Calculated properties

compound; space group; case; theory; calculated lowest direct bandgap [eV]; experiment
rhombohedral Br1 K1 O3; R3m; +2.4% uniaxial strain along [1-100]; GW (G0W0 from PBEsol); 6.640; -
rhombohedral K2 Nb1 O6 Ta1; R3m; -1.5% biaxial strain in the (11-20) plane; PBE0@PBE; 4.540; -
1T-hafnium diselenide; P-3m1; -; HSE; 2.173; smallest direct gap = 2.02 eV (1T, reflectivity)
gallium(II) selenide (GaSe); -; 2D slab; HSE06@PBE; 3.055; -
trigonal Ga2 In1 P3; P3m1; -3% uniaxial strain along [0001], other dimensions held; GGA-PBEsol; 0.994; -
cubic double perovskite Sr2AlSbO6; -; -; GGA-PBEsol; 1.805; -
Ba3ZrTi2O9; Pmm2; -; HSE; 3.987; -
In2O3; P-3m1; -; HSE06@PBE; 2.162; In2O3 (Ia-3): band gap = 2.95 eV (ceramic, diffuse reflectance)
6H-zinc(II) sulfide; -; -1.5% uniaxial strain along [0001]; HSE06@PBE; 3.176; unstrained ZnS (6H, P63mc): band gap = 3.84 eV
trigonal S4 Se4 Si1 Sn3; P-3m1; -; LDA; 0.507; -
orthorhombic Ga2 Lu1 O6 Y1; Imm2; on the lattice of LuYAl2O6; r²SCAN; 5.095; -
WZ aluminum arsenide; -; -3% biaxial strain in the (0001) plane; PBE0; 3.599; unstrained AlAs (cubic, F-43m): smallest direct gap = 2.95 eV
rhombohedral Pt1 S8 Sn3; R-3m; +1.6% biaxial strain in the (0001) plane; HSE06@PBE; 1.802; -
monoclinic Mo4 S3 Se5; Cm; -; rev-vdW-DF2; 1.359; -
orthorhombic Hf1 O6 Pb1 Sn1 Sr1; Pmmm; at 12 GPa; GGA-PBE; 3.632; -
orthorhombic Mg1 O2 Zn1; Pmmn; -; PBE+D3(BJ); 2.953; Mg1 O2 Zn1 (alloy, P63mc): band gap = 4.5 eV (film)
Ag2In2GeS6; Cc; +1.12% shear strain between [010] and [001]; HSEsol; 1.848; unstrained Ag2In2GeS6 (monoclinic, Cc): band gap = 1.96 eV
Zn2SeTe; P3m1; -; GGA-PBE; 0.443; ZnSe0.5Te0.5 (alloy, F-43m): band gap = 2.12 eV
pre-perovskite PbTiO3; I4/m; -; rVV10; 2.361; -
Cd2SSe; P3m1; -; GW (G0W0 from PBE); 1.524; -
AlLuTa2O8; P2; -; r²SCAN; 4.338; -
rock-salt indium(III) nitride; Fm-3m; at 3 GPa; GGA-PBEsol; 1.085; InN (P63mc) at ambient pressure: band gap = 0.7 eV (photoluminescence)
tetragonal Ba2 O9 Sr1 Ti3; P4/mmm; -4.5% uniaxial strain along [100]; r²SCAN; 2.332; -
hexagonal C2 Si1 Ti1; P6_3mc; -; GGA-PBEsol; 0.976; -